DFT results

formula; symmetry; case; functional; remark; mean atomic volume [Å3/atom]; experimental value
VMnFeIn; F-43m; -; DFT (LDA); -; 12.6; -
Sr2TeCl2; R-3m; -; DFT (LDA); -; 31.1; -
DyKO2; R-3m; -; DFT (r2SCAN); -; 16.1; -
MoTi3Si4; Pmmm; biaxial ε∥ = +3%, (001) plane; PET-MAD-S 1.6 (machine-learned potential); -; 14.9; -
A7 elemental phosphorus; R-3m; biaxial ε∥ = -3%, (0001) plane; r2SCAN+D3(BJ); -; 14.9; unstrained P (Cmce): volume 19.03 Å³/atom (293 K, diffraction)
B2 magnesium monoxide; -; -; optB88-vdW; -; 9.5; MgO (Fm-3m): volume 9.28 Å³/atom (77 K, diffraction)
Ga3MoZr4; I4/mcm; under an applied pressure of 8 GPa; PET-OMat-S (machine-learned potential); -; 17.9; -
chalcopyrite zinc tin diphosphide; I-42d; biaxial ε∥ = +2%, (001) plane; hybrid DFT (HSE06); -; 23.2; -
Pd2SrAsP3; Imm2; biaxial ε∥ = -1.6%, (010) plane; HSE12s; -; 19.6; -
Ge2SiN4; Fd-3m; biaxial ε∥ = -0.75%, (001) plane; PET-OMat-S (machine-learned potential); -; 9.5; -
Mo2W3Ta3; Immm; -; MACE-MPA-0 (machine-learned potential); -; 16.7; -
SnAuCo2; P4/mmm; biaxial ε∥ = +2%, (100) plane; DFT (LDA); -; 14.0; -
Gd4SnPTe2; Imma; C2/m order with 62% unlike pairs; PET-OMat-S (machine-learned potential); -; 29.1; -
ytterbium oxysulfide; P-3m1; under an applied pressure of 3 GPa; PET-OMat-S (machine-learned potential); -; 15.3; -
HfK2Cs2Se4; C222; -; SCAN; -; 48.4; -
Ti3S4Te2; P-3m1; biaxial ε∥ = -2.25%, (0001) plane; rev-vdW-DF2; -; 20.7; -
copper(II) metavanadate; Amm2; -; DFT (PBEsol); -; 14.4; -
Cu2Sc2Ba3O5S2; I4/mmm; -; MACE-MPA-0 (machine-learned potential); -; 17.0; -
zinc blende mercury oxide; -; -; r2SCAN+D3(BJ); -; 17.8; HgO (Imm2): volume 16.13 Å³/atom (diffraction)
Co5WNb2; Imm2; -; MACE-MPA-0 (machine-learned potential); -; 13.0; -
Zn2BaCs2Se4; C2/m; -; BEEF-vdW; -; 35.0; -
CoFeSi; Pnma; under an applied pressure of 7.5 GPa; DFT (r2SCAN); doubtful; 10.6; -
Cu4AgAl2; R3m; -; DFT (r2SCAN); -; 13.4; -
In3Al2As3Sb2; Imm2; -; DFT (PBEsol); -; 28.4; -